First-principles data

r²SCAN run on hexagonal lutetium ruthenium beryllium boride Lu3Ru9Be2B4 (P6/mmm) finished: atomic volume = 13.2 Å³/atom
r2SCAN+rVV10 run on monoclinic silver tin telluride Ag2SnTe3 (Cc) finished: atomic volume = 32.8 Å³/atom
r²SCAN run on cubic barium cobalt niobium oxide Ba2CoNbO6 (Fm-3m) finished: atomic volume = 12.6 Å³/atom
PBE run on cubic potassium strontium uranium oxide K4SrU3O12 (Im-3m) finished: atomic volume = 16.9 Å³/atom [experiment: volume = 16.23 Å³/atom (diffraction)]
r2SCAN+U run on monoclinic Fe2GeO5 (Cc) finished: atomic volume = 10.2 Å³/atom
r²SCAN run on orthorhombic barium zinc antimonide Ba2ZnSb2 (Ibam) finished: atomic volume = 36.2 Å³/atom [experiment: volume = 35.37 Å³/atom (200 K, diffraction)]
r²SCAN run on monoclinic lithium beryllium cadmium phosphide Li5Be2Cd3P5 (C2) finished: atomic volume = 16.2 Å³/atom
PBEsol run on AgIO3 (C2) finished: atomic volume = 16.6 Å³/atom [experiment: AgIO3 (Pca21): volume = 15.94 Å³/atom (diffraction)]